Calculated properties

| formula | symmetry | theory | result | measured |
|---|---|---|---|---|
| trinickel tellurate (Ni3TeO6) | R-3 | r²SCAN | largest local moment 1.63 Bohr magnetons; saturation magnetization 0.00 T; energetic preference for ferromagnetism over the lowest-lying alternative ordering -21 meV per magnetic atom | Ni3TeO6 (R3): ordered moment = 1.93 μB (for Ni, 1.5 K, neutron powder diffraction) |
| RbSnI3 | Pm-3m | r2SCAN+rVV10 | magnetic moment per atom 0.00 μB per atom | - |